Simulation summary

With r2SCAN0, we obtain for PbSrF₆ (R3̄) a calculated VBM–CBM gap of 7.52 eV. With PBEsol, we obtain for Mg₃LiRbO₄ (Cm) a calculated VBM–CBM gap of 3.44 eV. Calculations on IrO2 (P42/mnm) (+2% uniaxial strain along [100], other dimensions held) with HISS yield a calculated VBM–CBM gap of 0.00 eV. As measured, unstrained IrO2 (rutile, P42/mnm) has a band gap of 0 eV (metallic, no gap). With PBEsol, we obtain for Au₃K₂Cs (P4/mmm) a calculated VBM–CBM gap of 0.00 eV. With optB88-vdW, we obtain for Ir₂SrBaGe₆ (Amm2) a calculated VBM–CBM gap of 0.00 eV. Calculations on Cu₃Co (C2/m) with HSE06 yield a calculated VBM–CBM gap of 0.00 eV. Calculations on Sr₂SH₂ (I4/mmm) with DD-RSH-CAM yield a calculated VBM–CBM gap of 4.23 eV. With PBE0+SOC, we obtain for BaO3 (Aea2) (at 7.5 GPa) a calculated VBM–CBM gap of 5.79 eV. Calculations on Zn₄Be₄S₇Se (P3m1) with HSE06 yield a calculated VBM–CBM gap of 3.83 eV. Calculations on BeZn2Te3 (P3m1) (at 2 GPa) with HSEsol yield a calculated VBM–CBM gap of 2.54 eV. Calculations on GaCo₂Ge (Fm3̄m) (under biaxial strain of +4.5% in the (001) plane, other dimensions fixed) with TM yield a calculated VBM–CBM gap of 0.00 eV. With WC, we obtain for wolframite-type ScNbO4 (P2/c) a calculated VBM–CBM gap of 3.46 eV. Experimentally, ScNbO4 (P2/c) has a band gap of 4.8 eV (monoclinic wolframite-type, powder, UV-vis diffuse reflectance). With rVV10, we obtain for BiSeBr (P21/m) (+2.25% shear strain between [010] and [100]) a calculated VBM–CBM gap of 1.09 eV. Measurements on unstrained BiSeBr (Pnma) find an optical gap of 1.5 eV (light polarised E parallel to c). With PBE0, we obtain for Sn₂Ge₂STe₃ (Pm) a calculated VBM–CBM gap of 1.25 eV. With PBEsol, we obtain for SrInSn (P63mc) a calculated VBM–CBM gap of 0.00 eV. Calculations on HgPt₃O₆ (Cmmm) with HSEsol yield a calculated VBM–CBM gap of 1.09 eV. Calculations on Sr4Sc4In3Ga (I4mm) (+1% uniaxial strain along [110]) with r2SCAN yield a calculated VBM–CBM gap of 0.00 eV. Calculations on SnSc₂ZnN₄ (I4̄) with MS0 yield a calculated VBM–CBM gap of 2.30 eV. With HSE06, we obtain for chalcopyrite AlAgSe₂ a calculated VBM–CBM gap of 2.31 eV. In experiments on it, the band gap is 2.55 eV. Calculations on Zn₂CuHf (F4̄3m) with HSE12 yield a calculated VBM–CBM gap of 0.00 eV. With HSE06, we obtain for Pb₃SrS₄ (Cmmm) a calculated VBM–CBM gap of 1.28 eV. With HSE06, we obtain for hexagonal Co₂Ge a calculated VBM–CBM gap of 0.00 eV. Experiment gives it a band gap of 0 eV (hexagonal, metallic, no gap). With HSEsol+SOC, we obtain for CuPtBa (P6̄m2) (at the lattice parameters of BaPtZn) a calculated VBM–CBM gap of 0.00 eV. Calculations on Ga₃InP₃As (Amm2) (under uniaxial strain of +1% in the [001] direction) with r2SCAN yield a calculated VBM–CBM gap of 1.27 eV.